DFT results

formula, space group, case, theory, remark, result, measured
YInN2, P21/m, -1.5% biaxial strain in the (010) plane, GGA-PBEsol, -, "energy relative to the unstrained cell 7.002 meV/atom; mean in-plane stress, positive in tension -5.594 GPa", -
Ni2Cu3, C2/m, -4.5% biaxial strain in the (001) plane, DFT-LDA, -, "energy relative to the unstrained cell 46.74 meV/atom; mean in-plane stress, positive in tension -16.43 GPa", -
Pb2ZrTiO6 (PZT 50/50), #25, space group Pmm2 prior to optimization, r²SCAN, -, volume 13.8 Å³/atom, -
Ba2InNbO6 (barium indium niobate), #38, -, SevenNet-0 (machine-learned potential), -, lowest optical phonon at the zone centre (negative if imaginary) 71.95 cm⁻¹, -
AuITe, #14, (010) plane strained biaxially by +3%, PBE+D3(BJ), -, volume 32.5 Å³/atom, unstrained AuITe (P21/c): volume 32.36 Å³/atom (diffraction)
Cd3Mg3SeTe5, #8, -, revPBE, -, electron effective mass 0.13 m_e, -
cubic Mn3Ga, Fm-3m, -, GGA-PBEsol, not the ground state, magnetic moment 0.72 μB/atom, "Mn3Ga (cubic D0_3, Fm-3m): saturation moment per atom 0.133 μB (film, 300 K, on V-buffered MgO, possible atomic disorder)"
Ba3Zr2Te7 (barium zirconium telluride), #139, -, r²SCAN, -, volume 37.9 Å³/atom, -
RbCr2O6, Fd-3m, -, DFT-LDA, -, magnetic moment 0.10 μB/atom, -
Eu3BiSb5 (europium bismuth antimonide), #11, -, PBE+U, -, formation energy -0.68 eV/atom, -
BaHgF4 (barium mercury fluoride), #166, at 2 GPa, GGA-PBEsol, -, volume 16.5 Å³/atom, -
intermetallic PdCuSn2, #164, -, GGA-PBE, doubtful: it includes the strain energy of another functional's geometry, formation energy -0.25 eV/atom, -
NaTiNBr, R3m, -, GGA-PBE, -, magnetic moment 0.24 μB/atom, -
B13N2, #166, at 4 GPa, r²SCAN, -, lattice constant a 5.454 Å; lattice constant c 12.32 Å; density 2.646 g/cm³; mean distance to the nearest neighbour 1.589 Å; shortest distance from N to its first shell of neighbours 1.414 Å; longest distance from N to its first shell of neighbours 1.560 Å, "B13N2 (R-3m) at ambient pressure: a = 5.446, c = 12.265 Å (297 K, diffraction), density 2.666 g/cm³"
InAlSb2 (indium aluminum antimonide), #8, +1% uniaxial deformation along [010], GGA-PBEsol, -, "density of states within about 0.4 eV of the Fermi level 0.525 states/eV per atom; energy relative to the unstrained cell 0.365 meV/atom; uniaxial stress, positive in tension 0.375 GPa", -
ScInAlN3, P3m1, -, GGA-PBE, -, volume 11.0 Å³/atom, -
La2CoGaO6 (lanthanum cobalt gallium oxide), #148, -, PBE+U, -, volume 11.7 Å³/atom, -
Zn4Se2STe, Pm, +1.5% biaxial strain in the (010) plane, PBE+D4, -, electron effective mass 0.10 m_e, -
MgCoAu, Amm2, -, GGA-PBEsol, doubtful: it includes the strain energy of another functional's geometry, formation energy 0.01 eV/atom, -
Ge2HfO8Zr, #12, +1% uniaxial deformation along [010], GW (G₀W₀@PBE), -, computed band gap 2.89 eV, -
CuWO4, P-1, +0.5% uniaxial strain along [010], MACE-MPA-0 (machine-learned potential), -, "energy relative to the unstrained cell 0.121 meV/atom; uniaxial stress, positive in tension 0.655 GPa", -
C, Fd-3m, -1% biaxial strain in the (001) plane, PBEsol+D3, -, computed smallest direct gap 5.504 eV, "unstrained C (diamond, Fd-3m): smallest direct gap 7.0 eV (approximate, optical spectrum threshold)"
GeSi, #156, +1.5% uniaxial deformation along [0001], GFN1-xTB (tight binding), without LO-TO splitting, highest zone-center phonon 421 cm-1, "Si0.5Ge0.5 (diamond-type random alloy, Fd-3m): highest zone-centre phonon 490 cm⁻¹ (film, 300 K, Raman scattering)"
TaWMo2Se8 (tantalum tungsten molybdenum selenide), #25, (010) plane strained biaxially by +2%, GFN1-xTB (tight binding), -, "density of states within about 0.4 eV of the Fermi level 0.305 states/eV per atom; energy relative to the unstrained cell 8.084 meV/atom; mean in-plane stress, positive in tension 3.256 GPa", -
ClH2Y, #191, -, GGA-PBEsol, without LO-TO splitting, highest zone-center phonon 1339 cm-1, -
intermetallic Pb5Ga3, #47, -, revTPSS, -, computed band gap 0.00 eV, -
Rb2SbNbO6, Fm-3m, -, DFT-LDA, -, electron effective mass 0.33 m_e, -
intermetallic MnFe2Ni9, #123, (110) plane strained biaxially by -1.5%, GGA-PBEsol, -, computed band gap 0.00 eV, -
zinc blende beryllium telluride, -, -, GGA-PBE, -, bulk modulus 57 GPa, bulk modulus 66.8 GPa
Li8VO6 (lithium vanadium oxide), #148, (0001) plane strained biaxially by +1.5%, GGA-PBE, doubtful, spin polarisation near the Fermi level 99.67 %, -
AuCu5I6 (gold copper iodide), #156, -, DFT-LDA, -, volume 26.9 Å³/atom, -
AlI3 (aluminum iodide), -, "atomically thin sheet, +1% in-plane biaxial strain", r²SCAN, -, ionization potential 6.55 eV, -